Q: What does r2SCAN give for MoAs₂ [C2/m] (under biaxial strain of +1.2% in the (001) plane)?
A: The volume per atom is 17.3 Å³ per atom.
Measurements on unstrained MoAs2 (C2) find a volume of 16.77 Å³/atom (diffraction).

Q: What does rev-vdW-DF2 give for HfZr₂S₂Se₄ [P3m1] (under biaxial strain of +0.75% in the (0001) plane)?
A: The volume per atom is 24.4 Å³ per atom.

Task: estimate the PBEsol result for Au₆MnTi [C2/m].
Answer: enthalpy of formation -0.19 eV/atom

Q: What does r2SCAN give for Ni₂Co [C2/m] (-2% uniaxial deformation along [010])?
A: The magnetic moment is 1.06 μB per atom.

Q: What does HSE06 give for CoPd2Ni2 [I4mm]?
A: The mean density of states in a window of roughly ±0.2 eV centred on E_F is 0.442 states/eV per atom, the DOS spin polarization near E_F is -52.67 % and the maximum site-projected spin moment is 2.257 μ_B.

Task: estimate the rev-vdW-DF2 result for HfOI₂ [R3m].
Answer: theoretical electronic band gap 1.05 eV

Q: What does r2SCAN give for Fe3Pt [P4/mmm]?
A: The mean density of states in a window of roughly ±0.2 eV centred on E_F is 0.750 states/eV per atom, the mean magnitude of the group velocity on the Fermi surface is 3.162 10⁵ m/s, the DOS spin polarization near E_F is -65.51 % and the maximum site-projected spin moment is 3.078 μ_B.
Experimentally, Fe3Pt (ordered fcc, Pm-3m) has an ordered moment of 2.7 μB (for Fe).

Q: What does r2SCAN give for CuC₂N₃ [Cmcm] (remark: doubtful)?
A: The hole conductivity effective mass (directional harmonic mean) is 1.009 m₀.

Task: estimate the rev-vdW-DF2 result for CO₂-III (+2.4% uniaxial deformation along [100]).
Answer: theoretical electronic band gap 6.38 eV

Q: What does MACE-MPA-0 (machine-learned potential) give for AuPtK₅O₂ [P4/mmm]?
A: The Hill shear modulus is 10.75 GPa, the E_Hill is 27.31 GPa, the elastic constant C11 is 34.11 GPa, the elastic constant C12 is 6.69 GPa, the elastic constant C13 is 10.22 GPa and the elastic constant C33 is 64.73 GPa.

Task: estimate the HSE06 result for TiMnTe4 [C2/m] (+1.6% biaxial strain in the (100) plane).
Answer: mean density of states in a window of roughly ±0.2 eV centred on E_F 0.306 states/eV per atom, DOS spin polarization near E_F 51.86 % and maximum site-projected spin moment 4.029 μ_B

Task: estimate the HISS result for Mn2MoN [R3m] (+2% biaxial strain in the (11-20) plane).
Answer: theoretical electronic band gap 0.00 eV